Calculated properties

L10 TiGa (P4/mmm)
functional: PBE
formation energy per atom: -0.5 eV atom⁻¹

B1 rubidium chloride
functional: PBE0@PBE
calculated VBM–CBM gap: 7.1 eV
experiment: band gap = 8.2 eV (rocksalt, 80 K, direct, Γ15(3/2)-Γ1 interband threshold, optical absorption)

NiTiSi (F-43m, cubic), under uniaxial strain of +2.4% in the [001] direction
functional: PET-OMat-S (machine-learned potential)
volume: 15 Å³ per atom
experiment: unstrained NiTiSi (Pnma): volume = 13.19 Å³/atom (diffraction)

zinc-blende ZnS, P = 3 GPa
functional: r2SCAN
calculated min. direct gap: 2.889 eV
experiment: ZnS (zincblende, F-43m) at ambient pressure: band gap = 3.54 eV (300 K, direct)